{"compound": "ZnSnP14", "space_group": "Pnma", "lab value": "band gap = 1.6 eV", "method": "DFT-HSE06", "calculated bandgap [eV]": 1.90}
{"compound": "Cd2SeS", "space_group": "P-4m2", "system": "(112) surface", "method": "DFT-r2SCAN", "E_vac − E_VBM [eV]": 6.09}
{"compound": "Sr3GeN3", "space_group": "R-3, #148", "method": "r²SCAN+rVV10", "total magnetic moment per atom [μB per atom]": 0.00}
{"compound": "rubidium vanadium oxide RbVO3", "space_group": "Pbcm, #57", "method": "DFT-r2SCAN", "mass density [g/cc]": 3.55, "energy above the lowest-energy combination of other phases [meV/atom]": -19, "cohesive energy per atom [eV atom⁻¹]": 5.32}
{"compound": "BaPdO2", "space_group": "Cmcm", "method": "DFT-r2SCAN", "average volume per atom [A^3/atom]": 19.0}
{"compound": "lithium lanthanum selenide LiLaSe2", "space_group": "R-3m, #166", "method": "QSGW with the vertex", "vertex-corrected QSGW band gap [eV]": 2.93, "lowest direct QP bandgap (QSGW incl. vertex correction) [eV]": 3.75}
{"compound": "zirconium titanium sulfide ZrTi2S", "space_group": "Cmcm, #63", "system": "(010) facet", "method": "the study of adsorption in BEEF-vdW (on RPBE's structures)", "BEEF-vdW ensemble uncertainty in the H adsorption energy [eV]": 0.10}
{"compound": "zinc-blende Ge0.5Si0.5", "system": "substitutional rhodium on the germanium site", "method": "the study of a defect (r²SCAN, against HSE06's band edges)", "mid-gap defect formation energy in the most favourable chemical-potential limit [eV]": 2.00}
{"compound": "Zr-Co-Ni compound Zr4Co3Ni", "space_group": "Im-3m, #229", "method": "DFT-r2SCAN", "total magnetic moment per atom [μB per atom]": 0.37}
{"compound": "IrAs3", "space_group": "Im-3", "method": "DFT-HSE06", "calculated bandgap [eV]": 0.76}
{"compound": "La3Ni2O7", "space_group": "Cmcm", "method": "DFT-r2SCAN", "mass density [g/cc]": 7.12, "energy above the lowest-energy combination of other phases [meV/atom]": -3}
{"compound": "magnesium zirconium oxide MgZrO3", "space_group": "R3c, #161", "method": "DFT-HSE06", "average volume per atom [A^3/atom]": 11.4}